First-principles data

InMnSi [I4/mmm] | r2SCAN | volume: 17 Å³ per atom
Ga₂Te₅ [C2/m] | r²SCAN+rVV10 | volume: 32 Å³ per atom
Zn₂P₂Se₆ [C2/m] | r²SCAN+rVV10 | volume: 23 Å³ per atom
PtNb₃ [Fm3̄m] | r2SCAN | volume: 17 Å³ per atom [lab value: PtNb3 (Pm-3n): volume 17.13 Å³/atom (diffraction)]
SnHfO₄ [P2/c] | r²SCANh | volume: 12 Å³ per atom
Zn₄Cu₂Li₃ [P3̄m1] | r²SCAN+rVV10 | volume: 13 Å³ per atom
Cu₂GeO₃ [Cc] | B3LYP | volume: 13 Å³ per atom
cubic Laves phase W₂Hf | r2SCAN | volume: 18 Å³ per atom [lab value: volume 18.23 Å³/atom (diffraction)]